Calculations on t-LaNbO4 (+1% biaxial strain in the (001) plane) with DFT (r2SCAN) yield a computed Eg^dir of 4.704 eV. When LaNbO4 (C2/c) is measured, the optical gap is 4.35 eV (from a fit that allows for excitons, at an unstated temperature, by diffuse reflectance, on a powder).

Calculations on TiGeO4 [F-43m] (at 6 GPa) with B3PW91 yield a computed Eg^dir of 6.858 eV.

With DFT-LDA, we obtain for TiSn2S4Se2 [P-3m1] (+0.8% biaxial strain in the (0001) plane) (remark: doubtful: the gap is so narrow that the bands may be crossed or inverted) a computed Eg^dir of 0.230 eV.

Calculations on MgZnO2 (magnesium zinc oxide) [P-4m2] (-2.4% biaxial strain in the (110) plane) with WC yield a computed Eg^dir of 1.786 eV. When MgZnO2 (alloy, P63mc) is measured, the band gap is 4.5 eV (film).

With GW (G₀W₀@PBE), we obtain for tetragonal ZrO2 (+2.4% uniaxial strain along [001], other dimensions held) a computed Eg^dir of 5.672 eV. When ZrO2 (tetragonal, P42/nmc) is measured, the smallest direct gap is 5.87 eV (film, nanostructure, 5 nm layers in Al2O3 nanolaminate, Al2O3 absorption subtracted, optical transmission and reflection).

Calculations on WMoS2Se2 [Pm] with DFT-LDA yield a computed Eg^dir of 1.407 eV. When WMoS2Se2 (alloy, P63/mmc) is measured, the optical gap is 1.74 eV (nanostructure, UV-Vis absorbance).

Calculations on Ga4Se3S [R3m] (+0.8% biaxial strain in the (0001) plane) with DFT (r2SCAN) yield a computed Eg^dir of 1.189 eV.

With r2SCAN0, we obtain for GeSiO4 [Cmmm] (+2% uniaxial strain along [010]) a computed Eg^dir of 6.210 eV.

Calculations on Cd6MgSeTe6 [Cm] with HSE06@PBE yield a computed Eg^dir of 1.472 eV.

Calculations on Al2SeS [P-6m2] with hybrid DFT (HSE06) yield a computed Eg^dir of 3.150 eV.

With DFT (PBEsol), we obtain for HfTi2O6 (hafnium titanium oxide) [C222] (at 1 GPa) a computed Eg^dir of 3.707 eV.

Calculations on TiRuO3 (titanium ruthenium oxide) [R3c] with DFT (PBEsol) yield a computed Eg^dir of 0.336 eV.

Calculations on LaCrO3 (lanthanum chromium oxide) [Pnma] (spins alternating (001) planes) with hybrid DFT (HSE06) yield a computed Eg^dir of 4.035 eV and a largest atomic spin magnetic moment of 2.423 μB. Experimentally, LaCrO3 (Pnma) has an ordered moment of 2.49 μB (powder, for Cr, neutron diffraction). Experimentally, LaCrO3 (orthorhombic, Pnma) has an optical gap of 3.4 eV (optical measurement).

Calculations on SiGe2N4 [P21/m] (+6.75% shear strain between [001] and [010]) with PBE+D3 yield a computed Eg^dir of 2.845 eV.

With HSE06@PBE, we obtain for Li2TaNbO6 (lithium tantalum niobium oxide) [R3] a computed Eg^dir of 5.588 eV.

Calculations on Pt3SSe5 [P3m1] (on the lattice of Sn3SSe5) with DFT (r2SCAN) yield a computed Eg^dir of 0.830 eV.

Calculations on Cd3ZnSSe3 [Pm] (+0.8% biaxial strain in the (001) plane) with GLLB-SC yield a computed Eg^dir of 1.466 eV.

Calculations on AlB3N3P [Imm2] (at 6 GPa) with HSE06@PBE yield a computed Eg^dir of 2.852 eV.

With PBE0, we obtain for TiSiC2 [P63mc] (on the lattice of HfSiC2) a computed Eg^dir of 2.755 eV.

With HSEsol, we obtain for BaAg2SnTe4 [Cmm2] (at 4 GPa) (remark: doubtful: the step to a band edge, which was taken from another method's bands, may not hold here) a computed Eg^dir of 0.576 eV.

Calculations on K2AgCl3 [P-3m1] with DFT (PBEsol) yield a computed Eg^dir of 2.707 eV.

With GW (G₀W₀@PBE), we obtain for Zr2Fe2AsI [R3m] (at 10 GPa) a computed Eg^dir of 0.744 eV.

Calculations on Tl2Te5 (thallium telluride) [I4/m] (+1.6% biaxial strain in the (110) plane) with DFT (PBEsol) (remark: doubtful: the gap is so narrow that the bands may be crossed or inverted) yield a computed Eg^dir of 0.023 eV.

Calculations on SrHfO3 (strontium hafnium oxide) [Imma] (+3% biaxial strain in the (001) plane) with HSE06@PBE yield a computed Eg^dir of 5.751 eV. In experiments on SrHfO3 (Pnma), the band gap is 6.1 eV (film, spectroscopic ellipsometry).

With rev-vdW-DF2, we obtain for Sc3InAl2N6 (scandium indium aluminum nitride) [C2] (-3% uniaxial strain along [001], other dimensions held) a computed Eg^dir of 1.671 eV.

With DFT (PBEsol), we obtain for Cd4Se2STe [Pmm2] (-3% uniaxial strain along [100]) (remark: doubtful: the gap is so narrow that the bands may be crossed or inverted) a computed Eg^dir of 0.138 eV.

Calculations on Pb2SSe [R-3m] (+3% biaxial strain in the (11-20) plane, other dimensions held) with hybrid DFT (HSE06) yield a computed Eg^dir of 1.085 eV. In the lab, unstrained PbS0.5Se0.5 (alloy, Fm-3m) shows a band gap of 0.33 eV (300 K).

With GW (G₀W₀@PBE), we obtain for SnO2 (tin oxide) [P63mc] (+4.5% biaxial strain in the (0001) plane, other dimensions held) a computed Eg^dir of 1.776 eV. In experiments on unstrained SnO2 (tetragonal, P42/mnm), the band gap is 3.6 eV.

With HSE06@PBE, we obtain for Sn3GeO8 [C2/m] (-3% biaxial strain in the (001) plane) a computed Eg^dir of 3.159 eV.

With GW (G₀W₀@PBE), we obtain for CdI2-type MgI2 [P-3m1] a computed Eg^dir of 5.445 eV.

With DFT (PBEsol), we obtain for Rb2PbO3 (rubidium lead oxide) [Cmcm] (+1.6% uniaxial strain along [100], other dimensions held) a computed Eg^dir of 1.272 eV.

With PBE0@PBE, we obtain for alpha-SnSe [Pnma] (+2.4% biaxial strain in the (100) plane) (remark: doubtful: the step to a band edge, which was taken from another method's bands, may not hold here) a computed Eg^dir of 1.918 eV. Measurements on unstrained SnSe (Pnma) find a smallest direct gap of 1.3 eV.